{"compound": "PtS2", "space_group": "P-3m1", "system": "-0.8% biaxial strain in the (0001) plane", "method": "PET-MAD-S 1.6+D3(BJ) (machine-learned potential)", "remark": "doubtful: it relaxed to a cell whose proportions differ from the given one's by over 8%", "E_strain [meV/atom]": 1.359, "average in-plane stress (tensile positive) [GPa]": -1.467}
{"compound": "Nb4VSe8", "space_group": "P6_3/mmc, no. 194", "system": "under 8 GPa", "method": "DFT (LDA)", "average DOS within approximately ±0.4 eV of the Fermi level [states/eV per atom]": 0.406, "spin polarization ratio near the Fermi energy [%]": 37.86, "largest single-site spin moment (m_max) [Bohr magnetons]": 1.442}
{"compound": "h-boron nitride", "space_group": "P6_3/mmc, no. 194", "system": "[1-100] axis strained uniaxially by -0.8%", "measured": "unstrained BN (hexagonal, P63/mmc): band gap 6.4 eV (approximate)", "method": "DFT (LDA)", "remark": "doubtful: the k-points may have missed a band edge, or a crossing of bands", "calculated electronic band gap [eV]": 3.43}
{"compound": "V6PN2", "space_group": "P-31m, no. 162", "method": "DFT (PBEsol)", "ΔHf [eV per atom]": -0.80}
{"compound": "AgSn", "space_group": "R-3m, no. 166", "method": "PET-OMAD-S (machine-learned potential)", "ΔE relative to P3m1 [meV/atom]": -41.37}
{"compound": "Ag2InSn", "space_group": "Cmmm, no. 65", "system": "-1% biaxial strain parallel to (010)", "method": "DFT (PBE)", "mean magnitude of the group velocity on the Fermi surface [10⁵ m/s]": 11.30, "E_strain [meV/atom]": 2.704, "average in-plane stress (tensile positive) [GPa]": -1.052}
{"compound": "PdNiCu2Sn4", "space_group": "P-3m1", "method": "DFT (PBEsol)", "average DOS within approximately ±0.2 eV of the Fermi level [states/eV per atom]": 0.373}
{"compound": "Sr2FeCoO6", "space_group": "Fm-3m, no. 225", "method": "DFT (LDA)", "average DOS within approximately ±0.2 eV of the Fermi level [states/eV per atom]": 0.417, "spin polarization ratio near the Fermi energy [%]": -61.45, "largest single-site spin moment (m_max) [Bohr magnetons]": 2.523}
{"compound": "Ba3FeN3", "space_group": "P6_3/m, no. 176", "system": "-1.5% biaxial strain parallel to (0001)", "method": "MACE-MPA-0 (machine-learned potential)", "atomic volume [Å^3/atom]": 22.7}
{"compound": "lithium nitride", "space_group": "P6/mmm, no. 191", "system": "[0001] axis strained uniaxially by +1%", "measured": "unstrained Li3N (P6/mmm): volume 11.36 Å³/atom (diffraction)", "method": "BLYP", "atomic volume [Å^3/atom]": 11.3}
{"compound": "In3AlO6", "space_group": "R3, no. 146", "method": "MACE-MPA-0+D3(BJ) (machine-learned potential)", "C44 [GPa]": 76.51, "Poisson's ratio from the Hill-averaged bulk and shear moduli": 0.304, "polycrystalline P-wave velocity [km s⁻¹]": 6.480, "polycrystalline transverse sound velocity [km s⁻¹]": 3.436, "θD^el [K]": 503.9}
{"compound": "Ge5Si3", "space_group": "P3m1, no. 156", "system": "+1.2% biaxial strain parallel to (0001)", "method": "HSE06@PBE", "calculated electronic band gap [eV]": 0.74}